Calculated properties

Formula  Symmetry  Method  Result  experiment
LaNiO3  Pbcm  DFT (r2SCAN)  bulk modulus 129 GPa  LaNiO3 (R-3c): bulk modulus 188 GPa (powder, room-temperature measurement)
Rb4Sn2Te7  C2  r2SCAN+rVV10  shear modulus 5 GPa; Young's modulus 12 GPa  -